We ran MS-PBEl on AuBPAs (space group Pmm2) and found that its volume is 16.3 Å^3/atom. When Ba2TlSbO6 (space group I4/m) is calculated with PET-OMAD-S (machine-learned potential), the volume is 14.9 Å^3/atom. We ran PET-OMat-S (machine-learned potential) on IrAgLi2Cl6 (space group P-3m1) and found that its volume is 30.2 Å^3/atom. When GaB2NP2 (space group P3m1) is calculated with r2SCAN, the volume is 11.8 Å^3/atom. When SnTi2CaSrO8 (space group Cm) is calculated with r2SCAN-L, the volume is 13.5 Å^3/atom. When CdPbSSe (space group P63mc) (pressurized to 1 GPa) is calculated with SCAN+rVV10, the volume is 27.6 Å^3/atom. We ran PBEsol on Zn2HgS2Te (space group P3m1) and found that its volume is 24.1 Å^3/atom. We ran HSE06 on HgCu2SiSeS2Te (space group Cm) (ε_[100] = -0.5%, uniaxial) and found that its volume is 22.4 Å^3/atom. We ran MACE-MPA-0 (machine-learned potential) on NiLaSi (space group I41md) and found that its volume is 20.5 Å^3/atom. When SnIn2Se5 (space group P1) is calculated with PET-MAD-S 1.6 (machine-learned potential), the volume is 33.4 Å^3/atom. We ran HSE06 on W6PtAl (space group Pm-3) and found that its volume is 15.4 Å^3/atom. We ran PBEsol on NiCo2Nb (space group P4/mmm) and found that its volume is 11.7 Å^3/atom. We ran GFN1-xTB (tight binding) on α-Sn and found that its volume is 34.4 Å^3/atom. In experiments on Sn (Fd-3m), the volume is 34.19 Å³/atom (diffraction). We ran r2SCAN on SnInTlZnP4 (space group I-4) and found that its volume is 24.6 Å^3/atom. When Cs3RbCu2P2 (space group Pm) (-2.4% biaxial strain in the (100) plane) is calculated with SevenNet-l3i5 (machine-learned potential) (remark: doubtful: it relaxed to a cell whose proportions differ from the given one's by over 8%), the volume is 32.0 Å^3/atom. We ran r2SCAN on purple plague (Al2Au) and found that its volume is 18.1 Å^3/atom. Experimentally, it has a volume of 18.00 Å³/atom (diffraction).